* Mo1 S2 Te2 Ti1 [P3m1], sheared by +4.5% between the [11-20] and [0001] axes: r2SCAN+rVV10 mean density of states in a window of roughly ±0.2 eV centred on EF 0.244 states/eV per atom
* Cd2 Hf1 O4 [C2/m], +1.5% (001) biaxial strain: r2SCAN meta-GGA softest optical mode frequency at q = 0 (negative if unstable) 55.20 cm-1
* Cu5 Ge1 [R32]: r2SCAN+SOC mean density of states in a window of roughly ±0.2 eV centred on EF 0.274 states/eV per atom
* Al4NPAs2 [Amm2]: HSE06 hybrid DFT volume 18.6 Å3/atom
* Mo1 S3 Sn1 Te1 [P3m1]: rVV10 (remark: without LO-TO splitting) highest-frequency Γ mode without LO–TO splitting 405 cm-1
* Al1 Li1 S4 Zn2 [I-42m]: DSH theoretical smallest valence-to-conduction band gap at the same k-point 4.888 eV
* Ga1 Pt2 Sc1 [P4/mmm]: HSE12 (remark: without LO-TO splitting) highest-frequency Γ mode without LO–TO splitting 311 cm-1
* Cu1 F2 Li1 [R-3m]: G0W0+BSE Eb (lowest direct exciton) 1.902 eV, RI at 589 nm (incl. excitons) 1.978
* Al1 In1 S1 Se1 [Pm]: rVV10 B0 31 GPa
* Al1 Mg1 Pt1 Rh1 [F-43m]: rVV10 mean density of states in a window of roughly ±0.2 eV centred on EF 0.506 states/eV per atom, mean Fermi velocity ⟨vF⟩ 4.510 10⁵ m/s
* Al3 Cu1 Ni1 Pt1 [P4mm]: AM05 volume 13.0 Å3/atom
* BaTiN2 [I-42d]: TASK CBM effective mass 2.11 m_0
* fluorite-type AuAl2, -1.5% (111) biaxial strain: r2SCAN meta-GGA volume 17.8 Å3/atom; vs experimental value: unstrained AuAl2 (Fm-3m): volume 18.00 Å³/atom (diffraction)
* Fe1 W3 [Fm-3m]: r2SCAN meta-GGA (remark: not the ground state) mean density of states in a window of roughly ±0.2 eV centred on EF 0.536 states/eV per atom, mean Fermi velocity ⟨vF⟩ 3.270 10⁵ m/s, spin polarization ratio near the Fermi energy 21.07 %, largest atomic spin magnetic moment 2.552 μ_B
* Al1 Co2 Ni1 Pt1 Si1 [I212121], -1% (100) biaxial strain: PET-OMAD-S (machine-learned potential) volume 13.1 Å3/atom
* Be1 K2 P2 Rb2 [R3m]: r2SCAN+D3(BJ)-ATM CBM effective mass 0.33 m_0
* Cu2 O2 Sr1 [I41/amd], uniaxial ε_[001] = +2%, ε⊥ = 0: HSE06 hybrid DFT theoretical smallest valence-to-conduction band gap at the same k-point 3.211 eV; vs experimental value: unstrained Cu2 O2 Sr1 (tetragonal, I41/amd): band gap 3.3 eV (direct)
* La2Co2NiPtAs4 [C222]: PBEsol+SOC (remark: doubtful: the cell and its end members may not have kept one structure) E_mix (ref. LaCoNiAs2 and LaCoPtAs2, both I-4m2) -6.394 meV atom⁻¹
* Nb2 Ta1 W3 [Amm2]: DFT (PBEsol) resistivity ρ at 300 K 6.2 uOhm cm
* Ag1 Ca1 Zn2 [R3m]: DFT-LDA mean density of states in a window of roughly ±0.2 eV centred on EF 0.409 states/eV per atom, mean Fermi velocity ⟨vF⟩ 8.073 10⁵ m/s, isotropically averaged Drude plasma energy 6.718 eV, intraband plasma frequency ωp (E ∥ ab) 7.243 eV, Drude plasma frequency for light polarized along c 5.522 eV, product of resistivity and electron mean free path, averaged over directions 10.18 10⁻¹⁶ Ω m²
* Ti4GeSi7 [P4mm], on the lattice of W4GeSi7: MS-PBEl mean density of states in a window of roughly ±0.4 eV centred on EF 0.810 states/eV per atom
* ordered Si0.5Sn0.5 [Pmma]: GFN1-xTB (tight binding) volume 26.9 Å3/atom
* Br3 Cl1 Cs2 Hg1 [Immm]: optB88-vdW theoretical electronic band gap 1.02 eV
* Br6 Cd1 Ga1 Rb1 [P312], in the RbCdInBr6 lattice: r2SCAN meta-GGA (remark: without LO-TO splitting) highest-frequency Γ mode without LO–TO splitting 189 cm-1